Calculated properties

Crystal  Space group  System  Functional  Remark  Result  lab value
InN  -  -  DFT-PBE  -  average volume per atom 16.0 Å³ per atom  volume = 15.39 Å³/atom (diffraction)
spinel Al2ZnSe4  -  on the lattice of ZnMn2Se4  WC  -  calculated VBM–CBM gap 1.50 eV  unstrained Al2ZnSe4 (I-4): band gap = 3.52 eV (13 K, optical energy gap)
ZrSiN2O  P2_1, #4  -  DFT-r2SCAN  -  average volume per atom 15.7 Å³ per atom  -
Zr3Sr2BaO9  P4/mmm, #123  -  DFT-r2SCAN  doubtful  directionally averaged hole effective mass (harmonic mean) 1.498 m₀  -
HfSiSe  P4/nmm, #129  +1% biaxial strain in the (001) plane  DFT-PBEsol  -  lowest q = 0 optical phonon frequency ν_opt (minus sign if imaginary) 92.39 cm-1  -
Ga2AlN3  P3m1  -  DFT-PBE  -  conduction-band effective mass 0.22 m₀  -
BiLiCs2Cl6  P4/mmm, #123  -  DFT (LDA)  -  a 5.260 Å; unit-cell edge length c 10.39 Å; density 4.009 g/cm^3; average nearest-neighbor distance 2.759 Å  -
ZnGe2Sn3O6  P4mm, #99  -  rev-vdW-DF2  -  density 5.547 g/cm^3; average nearest-neighbor distance 2.132 Å; a 3.789 Å; unit-cell edge length c 13.82 Å; mean bond length between the Zn site and its 4 nearest neighbours 1.985 Å  -
Bi3SbSe6  -  two-dimensional crystal, +2% uniaxial strain in its plane, at right angles to a shortest lattice vector  DFT-PBEsol  -  in-plane lateral strain -0.498 %  -
PbSnCl6  R3  -  PET-OMat-S+D3(BJ) (machine-learned potential)  -  average volume per atom 29.4 Å³ per atom  -
Zn3Cd3S5Te  P3m1, #156  -  DFT-r2SCAN  -  average volume per atom 23.9 Å³ per atom  -
MoWTaP3  P3m1, #156  -  DFT-PBEsol  doubtful: it includes the strain energy of another functional's geometry  formation enthalpy -0.73 eV/atom  -
PdPtSi2  P2_1/m, #11  +2.4% uniaxial strain along [001], other dimensions held  DFT-PBEsol  -  average nearest-neighbor distance 2.433 Å; shortest center-to-vertex distance in the Pt coordination polyhedron 2.437 Å; distance from platinum to the furthest atom in its first coordination sphere 2.974 Å  -
2H-WTe2  -  -  rev-vdW-DF2  -  stiffness matrix element C33 47.14 GPa; stiffness matrix element C44 21.31 GPa; VRH Poisson's ratio 0.176  -
GeSb4S4  P-3m1, #164  -  DFT (LDA)  -  stiffness matrix element C44 43.32 GPa; VRH Poisson's ratio 0.239  -
InB3P2Sb2  Pm, #6  -  MACE-MPA-0 (machine-learned potential)  -  bulk modulus 59 GPa  -
AlNiWRu  F-43m, #216  -  DFT-r2SCAN  -  near-Fermi-level density of states (DOS, window half-width ≈ 0.2 eV) 0.694 states/eV per atom; mean Fermi speed 3.172 10⁵ m/s  -
AlBiO3  R3m, #160  -  DFT (LDA)  -  average volume per atom 10.7 Å³ per atom  -
10H-SiC  P3m1, #156  +2% uniaxial strain along [0001], other dimensions held  DFT-PBEsol  -  directionally averaged hole effective mass (harmonic mean) 0.700 m₀; strain energy Es 6.645 meV per atom; uniaxial stress (tension positive) 10.45 GPa  unstrained SiC (phase not stated): hole mass = 1 m_e (mean value)
Cd2HgS3  P3m1  +1% biaxial strain in the (0001) plane  Stillinger-Weber (force field)  without LO-TO splitting  highest-frequency Γ mode without LO–TO splitting 371 cm-1  -
ordered Mg0.5Zn0.5Te0.25Se0.75  Fmm2, #42  -  DFT-PBE  -  density 4.212 g/cm^3; average nearest-neighbor distance 2.549 Å; a 8.435 Å; b lattice parameter 8.474 Å; unit-cell edge length c 12.00 Å; mean bond length between the Mg site and its 4 nearest neighbours 2.636 Å  -
Ge2Ni2O5  P-3m1  -  vdW-DF  -  calculated VBM–CBM gap 0.00 eV  -
Ge2Pb5C5  P3m1  at 1 GPa  DFT-PBEsol  -  average volume per atom 18.2 Å³ per atom  -
ordered Hf0.75Zr0.25N  Imm2, #44  -2% uniaxial strain along [010]  DFT-PBE  -  near-Fermi-level density of states (DOS, window half-width ≈ 0.2 eV) 0.230 states/eV per atom; strain energy Es 7.536 meV per atom; uniaxial stress (tension positive) -10.32 GPa  -
GaAl2Sb3  Imm2  -  PET-MAD-S 1.6 (machine-learned potential)  -  average volume per atom 29.4 Å³ per atom  -
BC8 Sn  -  -  DFT-PBE  -  near-Fermi-level density of states (DOS, window half-width ≈ 0.2 eV) 0.278 states/eV per atom; ΔE vs. the cubic diamond phase 81.91 meV per atom  -
Al2CoRu  P4/mmm, #123  -  DFT (LDA)  -  near-Fermi-level density of states (DOS, window half-width ≈ 0.2 eV) 0.572 states/eV per atom; mean Fermi speed 3.749 10⁵ m/s; Hill-averaged shear modulus GH 121.1 GPa; E_VRH 305.9 GPa; stiffness matrix element C11 337.2 GPa; stiffness matrix element C12 146.2 GPa  -
Ga7PAs6  R3m, #160  -3.6% biaxial strain in the (0001) plane  DFT-PBE  -  conduction-band effective mass 0.04 m₀  -
2H-WSe2  P6_3/mmc, #194  -  r2SCANh  -  calculated VBM–CBM gap 1.51 eV  band gap = 1.2 eV (indirect)
SnCSi6  P-42m, #111  -  rev-vdW-DF2  -  average volume per atom 19.0 Å³ per atom  -
AlIn3O6  R3  R3 order with 50% unlike pairs  DFT-PBE  -  calculated VBM–CBM gap 1.76 eV  -
alpha-quartz SiO2  -  -2% uniaxial strain along [0001]  non-SCC DFTB (tight binding)  -  average volume per atom 12.1 Å³ per atom  unstrained SiO2 (P3221): volume = 13.03 Å³/atom (diffraction)